Calculated properties

We ran WC on a sheet of TiS2 in P-3m1 (2 layers) and found that its calculated band gap is 0.00 eV. Measurements on TiS2 (P-3m1) find a band gap of 1.0 eV (film, 1 layer, ARPES).
We ran DFT-LDA on ScGaAl₂N₄ in Pm, No. 6 and found that its calculated band gap is 3.35 eV.
We ran DFT (PBE) on the (100) surface of GaAlAs2 in Pmn21 (6.1 Å film) and found that its calculated band gap is 0.38 eV.
When the tin diselenide (110) surface in I4̄2d, No. 122 (22.3 Å film) is calculated with DFT (PBE), the calculated band gap is 1.08 eV. As measured, bulk SnSe2 (P-3m1) has a band gap of 1.05 eV (approximate value).
We ran DFT-LDA on Hf3W3C5N in P31m and found that its calculated band gap is 0.00 eV.
We ran PBE0 on ScIn2GaO6 in R3 and found that its calculated band gap is 4.42 eV.
When Hf2Nb3CN4 in Cm is calculated with SCAN, the calculated band gap is 0.00 eV.
We ran r2SCAN meta-GGA on the Pd₃Ag (100) surface in I4/mmm, No. 139 (3.9 Å film) and found that its calculated band gap is 0.00 eV.